{"formula": "AgSnCrSe3", "sg": "Cmcm", "case": "(010) surface, 14.4 Å film", "xc": "DFT-PBEsol", "density of states within about 0.2 eV of the Fermi energy [states/eV per atom]": 0.215, "spin polarization ratio near the Fermi energy [%]": 92.23, "maximum site-projected spin moment [μ_B]": 2.901}
{"formula": "Fe4Pt5Ni4", "sg": "P-1", "case": "neutral Fe vacancy, 26-atom cell", "xc": "DFT-r2SCAN", "density of states within about 0.4 eV of the Fermi energy [states/eV per atom]": 0.690, "spin polarization ratio near the Fermi energy [%]": -56.75, "total spin magnetic moment of the cell [μ_B]": 32.86, "maximum site-projected spin moment [μ_B]": 3.403}
{"formula": "Pd9SnPb2", "sg": "P-3m1", "xc": "DFT-r2SCAN", "atomic volume [Å³/atom]": 16.7}
{"formula": "tetragonal Zn3BeTe4(100) surface", "sg": "I-42m", "case": "8.9 Å film", "xc": "DFT-HSE06", "calculated bandgap energy [eV]": 1.61}
{"formula": "hexagonal AgSrSi", "sg": "P63/mmc", "case": "Ga(Si) defect, 1 in 8", "xc": "DFT-r2SCAN", "density of states within about 0.4 eV of the Fermi energy [states/eV per atom]": 0.672}
{"formula": "tetragonal In2AgSc3", "sg": "P4/mmm", "case": "neutral N(i) defect, 24-atom cell", "xc": "DFT-HSE06", "density of states within about 0.4 eV of the Fermi energy [states/eV per atom]": 0.485}
{"formula": "orthorhombic Ni5Pd2Fe", "sg": "Pbam", "case": "Au(Fe) defect, 1 in 4", "xc": "DFT-PBEsol", "a-axis lattice constant [Å]": 5.107, "lattice parameter b [Å]": 10.22, "c [Å]": 3.631, "doped-site bond distance d_avg, averaged over the 12 nearest neighbours [Å]": 2.622, "ΔV_atom/V_atom [%]": 1.613}
{"formula": "orthorhombic Al2Ru(100) surface", "sg": "Fddd", "case": "5.9 Å film", "xc": "DFT-PBEsol", "calculated bandgap energy [eV]": 0.00, "expt.": "bulk Al2Ru (Fddd): band gap = 0.3 eV (polycrystal, 95% dense, Arrhenius fit of resistivity above 500 K)"}
{"formula": "tetragonal ordered Zr0.75Ti0.25N", "sg": "I4/mmm", "case": "P(N) defect (next to 1 Ti and 5 Zr), 1 in 16", "xc": "DFT (LDA)", "remark": "doubtful: it includes the strain energy of another functional's geometry", "substitution energy E_sub [eV]": 4.33}
{"formula": "hexagonal SnTi4SiN2", "sg": "P-6m2", "case": "O(N) defect, 1 in 8", "xc": "r2SCAN-L", "density of states within about 0.4 eV of the Fermi energy [states/eV per atom]": 0.604}
{"formula": "MgZnS2", "sg": "P-4m2", "case": "Ga substituting for Mg, 1 in 8", "xc": "DFT-r2SCAN", "substitution energy E_sub [eV]": 3.18}
{"formula": "Ta2CN", "sg": "P-6m2", "xc": "DFT (LDA)", "density of states within about 0.2 eV of the Fermi energy [states/eV per atom]": 0.506, "Fermi-surface average of vF [10⁵ m/s]": 3.956}